Within r2SCAN, WCo2B4 (space group No. 71) is found to have a magnetic moment of 0.00 Bohr magnetons per atom.
Within r2SCAN, marcasite iron ditelluride (space group No. 58) is found to have a lattice contribution to the thermal conductivity along a at 300 K (Boltzmann transport, r2SCAN functional) of 19.41 W/m-K, a b-axis κl at T = 300 K obtained by solving the BTE with the r²SCAN functional of 17.51 W/m-K, a c-axis κ_lat at 300 K from first-principles Boltzmann transport (r²SCAN) of 18.37 W/m-K, a phonon MFP at 50% of cumulative κL at 300 K from the Boltzmann transport equation with r2SCAN of 90.2 nm, a r2SCAN-BTE orientationally averaged lattice thermal conductivity at 300 K in the isotopically pure limit of 19.79 W/m-K and a four-phonon scattering rate of heat-carrying phonons normalized to their total rate at 300 K (Boltzmann equation, r2SCAN functional) of 2.7 %. Experiment gives it a thermal conductivity of 3.36 W/(m K) (polycrystal, 300 K, measured total).
Within r2SCAN+U, Li3Hf2V3O10 (space group No. 2) is found to have a magnetic moment of 0.00 Bohr magnetons per atom.
Within r2SCAN+rVV10, CdAl4Sb4S (space group No. 160) is found to have a cell volume per atom of 28.4 Å3/atom.
Ga4GeBi2Te (space group No. 121) was studied in Boltzmann equation in r2SCAN+rVV10 (remark: without scattering by electrons; metallic, and in good metals electrons carry most of the heat; the lattice part leaves out scattering by electrons, so may be too high), where its ratio of the largest to the smallest principal lattice thermal conductivity at 300 K in r2SCAN with van der Waals interactions equals 1.18, its lowest directional κL at 300 K (r2SCAN+vdW) equals 6.93 W/m-K and its orientation-averaged phonon thermal conductivity at 300 K from r²SCAN Boltzmann transport calculations equals 7.78 W/m-K.
Within r2SCAN+rVV10, Mg2Ga2Te2S3 (space group No. 164) is found to have a theoretical density of 4.17 g/cm^3, an energy relative to the most stable decomposition products of 23 meV per atom and a cohesive energy per atom of 3.68 eV/atom.
Ga2Hf5N3 (space group No. 166) was studied in r2SCAN, where its compression modulus equals 186 GPa.
AgPS (space group Pnma) was studied in r2SCANh, where its theoretical energy gap equals 0.87 eV.